Calculated properties

| Compound | Symmetry | System | Theory | Calculated energy band gap [eV] | expt. |
|---|---|---|---|---|---|
| zirconia (ZrO2) | - | (010)-oriented film, about 8 Å thick | DFT-PBE | 2.04 | - |
| Li2InGaO4 | P-3m1, no. 164 | - | HSEsol | 3.41 | - |
| alpha-cristobalite germanium dioxide | P4_12_12, no. 92 | - | HSE06@PBE | 4.91 | GeO2 (rutile, P42/mnm): band gap 4.68 eV (10 K, optical absorption) |
| ScInGeSiO7 | P1, no. 1 | - | DFT-HSE06 | 5.17 | - |
| vanadium disilicide (VSi2) | Fddd, no. 70 | (001) face, 10.4 Å film | DFT (LDA) | 0.00 | bulk VSi2 (P6222): band gap 0 eV (a metal, no gap) |
| Sr2TiSnO6 | Fm-3m, no. 225 | - | DFT-r2SCAN | 3.57 | - |
| beta-InGaO3 | - | - | GLLB-SC | 3.89 | band gap 3.3 eV (β-Ga2O3 type, approximate) |
| Sc2TaNbO8 | Cm, no. 8 | - | DFT (LDA) | 3.01 | - |
| zirconium germanate (ZrGeO4) | Cmmm, no. 65 | (100) face, 13.1 Å film | HSE06@PBE | 2.86 | - |
| K4I3Cl | Pm-3m | - | PBE0 | 5.88 | - |
| Ni6In2BiSb | Pmm2, no. 25 | - | DFT-r2SCAN | 0.00 | - |
| orthorhombic sodium tantalate (001) surface | Pnma, no. 62 | 5.5 Å film | DFT-HSE06 | 5.01 | bulk NaTaO3 (orthorhombic perovskite, Pnma): band gap 4.0 eV |
| zincblende gallium phosphide | - | - | HSE06@PBE | 2.22 | band gap 2.26 eV (300 K) |
| indium monotelluride (InTe) | - | (110)-oriented film, about 11 Å thick, with Ge for the outermost In | DFT-PBEsol | 0.00 | - |
| MoSeTe | Pmma, no. 51 | - | HSE06@PBE | 1.00 | - |
| SnSi2Ge3 (100) surface | I-4m2, no. 119 | 6.1 Å film, hydrogen-capped | PBE0@PBE | 2.38 | - |